Computed values

tetragonal TiCoGa5 (P4/mmm), pH: 7 / a Pourbaix diagram (r2SCAN, with tabulated energies of ions and oxides) / driving force to decompose in water at pH 7 and 0 V 1.37 eV per atom / share of its atoms other than O and H that dissolve or leave as gas at pH 7 and 0 V 7 % / volume of the solids with oxygen that it turns into at pH 7 and 0 V, over its own 1.7